First-principles data

ordered LiCl0.8Br0.2 [I4/mmm, tetragonal], under an applied pressure of 4 GPa; r²SCAN+rVV10 (remark: without LO-TO splitting); highest zone-center phonon 409 cm-1 [measured: LiCl0.8Br0.2 (alloy, Fm-3m): highest zone-centre phonon = 189 cm⁻¹ (film, 295 K, far-infrared transmission minimum)]
B4PN3 [P-43m, cubic]; GFN1-xTB (tight binding) (remark: without LO-TO splitting); highest zone-center phonon 1081 cm-1
Fe8Co7Ni [P4/mmm]; EAM (force field) (remark: without LO-TO splitting); highest zone-center phonon 287 cm-1
high quartz (silicon dioxide), (0001)-plane biaxial strain: +4.5%; GGA-PBE (remark: without LO-TO splitting); highest zone-center phonon 1110 cm-1 [measured: unstrained SiO2 (rutile (stishovite), P42/mnm): highest zone-centre phonon = 967 cm⁻¹ (Raman scattering)]
fluorite TiO2 [Fm-3m]; r²SCAN (remark: without LO-TO splitting); highest zone-center phonon 592 cm-1 [measured: TiO2 (rutile, P42/mnm): highest zone-centre phonon = 826 cm⁻¹ (Raman-active B2g mode)]
fluorite-type Al2Cu [Fm-3m, cubic]; GGA-PBEsol (remark: without LO-TO splitting); highest zone-center phonon 287 cm-1
ordered MgGe0.5Si0.5O3 [R3, rhombohedral]; GGA-PBEsol (remark: without LO-TO splitting); highest zone-center phonon 728 cm-1
ordered Si0.5Ge0.5 [Pmma, orthorhombic]; LDA (remark: without LO-TO splitting); highest zone-center phonon 484 cm-1 [measured: Si0.5Ge0.5 (diamond-type random alloy, Fd-3m): highest zone-centre phonon = 490 cm⁻¹ (film, 300 K, Raman scattering)]
TiNb2N3 [P-3m1, trigonal]; MACE-MPA-0 (machine-learned potential) (remark: without LO-TO splitting); highest zone-center phonon 531 cm-1
Nb2Si3C5 [P3m1]; MACE-MPA-0 (machine-learned potential) (remark: without LO-TO splitting); highest zone-center phonon 782 cm-1
ZrHf2SSe5 [P3m1, trigonal], +0.5% axial strain in the [0001] direction; r²SCAN+rVV10 (remark: without LO-TO splitting); highest zone-center phonon 303 cm-1
ordered In0.5Ga0.5P [P3m1, trigonal], (0001)-plane biaxial strain: -1.6%; GGA-PBE (remark: without LO-TO splitting); highest zone-center phonon 345 cm-1 [measured: unstrained In0.5Ga0.5P (alloy, F-43m): highest zone-centre phonon = 372 cm⁻¹ (infrared transmission)]
rock-salt gallium(III) phosphide [Fm-3m, cubic]; optB88-vdW (remark: without LO-TO splitting); highest zone-center phonon 140 cm-1 [measured: GaP (zincblende, F-43m): highest zone-centre phonon = 365 cm⁻¹ (quoted experimental phonon frequency)]
WMoS2Se2, sheet, +0.8% uniaxial strain along a shortest lattice vector; r²SCAN (remark: without LO-TO splitting); highest zone-center phonon 406 cm-1
L12 Fe3Ga [Pm-3m, cubic]; GGA-PBE (remark: without LO-TO splitting); highest zone-center phonon 286 cm-1
ordered CdS0.4Se0.4Te0.2 [I-4m2, tetragonal]; PET-OMAD-S+D3(BJ) (machine-learned potential) (remark: without LO-TO splitting); highest zone-center phonon 278 cm-1